{"compound": "CaPd₉Hg₂", "space_group": "Fmmm", "method": "r2SCAN", "E_form [eV/atom]": -0.3}
{"compound": "LaHgBi", "space_group": "P4/nmm", "method": "optB86b-vdW", "E_form [eV/atom]": -0.7}
{"compound": "ZnH(OH)", "space_group": "Cmc2₁", "method": "r2SCAN+rVV10", "E_form [eV/atom]": -0.7}
{"compound": "LaAlBr₆", "space_group": "C2/c", "method": "r2SCAN", "E_form [eV/atom]": -1.7}
{"compound": "Rh4GeAs3", "space_group": "Pm", "method": "r2SCAN", "E_form [eV/atom]": -0.6}
{"compound": "α-As₂Se₃", "measured": "formation enthalpy -85.9 kJ/mol (at 298 K, by fluorine combustion calorimetry)", "method": "r2SCAN+rVV10", "E_form [eV/atom]": -0.1}
{"compound": "Y₈Bi₇Te₉", "space_group": "P4̄m2", "method": "r2SCAN", "E_form [eV/atom]": -1.2}
{"compound": "scheelite-type LuVO₄", "space_group": "I4₁/a", "method": "r2SCAN", "E_form [eV/atom]": -3.2}
{"compound": "Ba₂ThZrO₆", "space_group": "P2₁/c", "method": "r2SCAN", "E_form [eV/atom]": -3.6}
{"compound": "ScRh₃Ge₂", "space_group": "Imma", "method": "r2SCAN", "E_form [eV/atom]": -0.7}
{"compound": "Ca₃GeSe₂S₂", "space_group": "Cc", "method": "r2SCAN", "E_form [eV/atom]": -1.8}
{"compound": "CsK3MgI6", "space_group": "R-3c", "method": "r2SCAN", "E_form [eV/atom]": -1.6}